DFT results

formula  symmetry  case  experiment  functional  remark  volume per atom [Å3/atom]
MgSe  P42/mnm  -  -  PBEsol  -  27.3
BaZrO3  R-3  -  BaZrO3 (Pm-3m): volume = 14.73 Å³/atom (diffraction)  r2SCAN+D3(BJ)  -  16.2
CdIrF6  R-3  -  -  PBEsol  -  14.1
MgSnTe2  R-3m  -  -  WC  -  29.2
ZrSn2  Cmcm  -  -  LDA  -  22.1
rocksalt titanium mononitride  -  +1.2% biaxial strain in the (111) plane  unstrained TiN (Fm-3m): volume = 9.49 Å³/atom (diffraction)  HSE06  -  9.5
BaSrPb2Sb2O  Imm2  -  -  HSE06  -  30.6
Y2PtTe  R-3m  -  -  SevenNet-0 (machine-learned potential)  -  28.3
Li2SrO2  P-3m1  -  -  PBEsol+D3(BJ)  -  11.5
Ba2AuIn3  Cm  -3% biaxial strain in the (001) plane  -  r2SCAN  -  30.1
zinc-blende InP  F-43m  -  volume = 25.41 Å³/atom (diffraction)  r2SCAN  -  25.8
Pb5Se4Te  C2/m  +1.5% uniaxial strain along [001]  -  HSE06  -  30.5
CuIn3Sb2S2  P-4m2  -  -  r2SCAN  -  27.7
TaW4Mo  P-3m1  -  -  HSE06  -  16.0
AuPt3  I4/mmm  -  -  r2SCAN+D3(BJ)  -  15.6
Ba3TiZr2O9  P-3m1  -  -  HSE06  -  14.0
SnSi5  I-4m2  at 3 GPa  -  PBEsol  -  21.4
FeBe3  P4/mmm  -1.6% uniaxial strain along [110]  -  r2SCAN  not the ground state  8.4
arsenic(III) fluoride  Pna21  at 3 GPa  -  PET-MAD-S 1.6+D3(BJ) (machine-learned potential)  -  13.4
HfZrSn2Te8  I-4m2  -  -  LDA  -  33.5
Sn2Sc2S5  P-3m1  -  -  rVV10  -  23.4
Rb2Mg2SbBi  P4mm  -  -  HSE06  -  35.1
Sr4PtAu  P-1  -  -  HSE06  -  41.6
KAlSi  P-6m2  -  -  PBEsol  -  27.8